Simulation summary

- ordered In0.5Al1.5O3 (R3): r²SCAN (remark: without LO-TO splitting) ω_max(Γ) 726 cm^-1
- Co2Pd2GeSi3 (Pm), on the lattice of Co2Ni2GeSi3: GGA-PBE D(E) averaged from about 0.2 eV below to about 0.2 eV above E_F 0.257 states/eV per atom
- MgCdZn2O4 (magnesium cadmium zinc oxide) (P3m1), ε_[11-20] = +2.25%, uniaxial: GGA-PBEsol average electron effective mass 0.14 m0
- RuRh (P2/m): PET-OMAD-S (machine-learned potential) mean atomic volume 13.4 Å3/atom
- TiAl2 (Fm-3m): LDA (remark: without LO-TO splitting) ω_max(Γ) 327 cm^-1
- Fe2PtNi intermetallic (Pmm2), -1.5% (010) biaxial strain, out-of-plane dimension fixed: GGA-PBEsol D(E) averaged from about 0.2 eV below to about 0.2 eV above E_F 0.868 states/eV per atom, average electron speed at the Fermi level 3.037 10⁵ m/s, spin polarization P close to the Fermi level -39.79 %, maximum spin magnetic moment on a single atom 2.606 μB, strain energy 9.912 meV/atom, average in-plane stress (tensile positive) -8.635 GPa
- zinc-blende BP (F-43m): LDA hole effective mass (harmonic mean over directions) 0.282 m0
- Y3CdAlS7 (yttrium cadmium aluminum sulfide) (P6_3): GGA-PBEsol lattice parameter a 9.570 angstrom, c-axis lattice parameter 6.181 angstrom, ρ_calc 4.272 g/cm^3, mean nearest-neighbor separation 2.487 angstrom, minimum distance from Al to its nearest neighbors 2.253 angstrom, longest center-to-vertex distance in the Al coordination polyhedron 2.254 angstrom
- LiBTe2 (R3m): GGA-PBE calculated VBM–CBM gap 0.00 eV
- Ca2CrReO6 (calcium chromium rhenium oxide) (Fm-3m): GGA-PBE (remark: doubtful) mean atomic volume 11.6 Å3/atom
- Ge2InSbTe5 (Cm), biaxially strained by +1.5% in the (100) plane: GGA-PBE strain energy 2.500 meV/atom, average in-plane stress (tensile positive) 0.829 GPa
- CrKP2O7 (C2): GGA-PBE maximum spin magnetic moment on a single atom 3.078 μB
- zinc-blende aluminium nitride, biaxially strained by -2% in the (111) plane: vdW-DF-C09 mean atomic volume 10.3 Å3/atom; vs expt.: unstrained AlN (P63mc): volume 10.43 Å³/atom (diffraction)
- Pb2HfNbO6 (lead hafnium niobium oxide) (I4mm), under 5 GPa: r²SCAN lattice parameter a 5.759 angstrom, c-axis lattice parameter 8.127 angstrom, ρ_calc 9.632 g/cm^3, mean nearest-neighbor separation 2.130 angstrom, ⟨d⟩ from the Nb site to its 6 NNs 2.008 angstrom
- Ba2HgZnO4 (barium mercury zinc oxide) (P4/mmm), biaxially strained by -2% in the (001) plane: GGA-PBE (remark: without LO-TO splitting) ω_max(Γ) 586 cm^-1
- wurtzite Si0.5Ge0.5, ε_[11-20] = +1.2%, uniaxial: Tersoff (force field) strain energy 1.389 meV/atom, uniaxial stress σ (positive in tension) 1.762 GPa
- Ge5Si3 (Pmm2), -1.5% uniaxial strain along [100]: GFN1-xTB (tight binding) strain energy 1.725 meV/atom, uniaxial stress σ (positive in tension) -1.601 GPa
- ordered Ge0.25Si0.75O2 (C2): vdW-DF-cx (remark: doubtful: it includes the strain energy of another functional's geometry) E_form -2.56 eV per atom
- BSb, sheet: RPBE EA 4.09 eV
- Au6CdZrSe6 (gold cadmium zirconium selenide) (R3), biaxially strained by +1.5% in the (0001) plane: HSE calculated minimum vertical band gap 1.385 eV
- NaAg4Sb2 (sodium silver antimonide) (R-3m): r²SCAN mean atomic volume 22.8 Å3/atom
- MgLa4OS6 (P6_3mc), ε_[0001] = +3%, uniaxial: r²SCAN average electron effective mass 2.24 m0
- Na2CdSnO4 (sodium cadmium tin oxide) (P-6m2): GGA-PBE calculated minimum vertical band gap 0.565 eV
- ordered Mg0.5Zn0.5O (Cm), [010] axis strained by +2.4%, remaining dimensions unchanged: TPSS (remark: doubtful) hole effective mass (harmonic mean over directions) 0.913 m0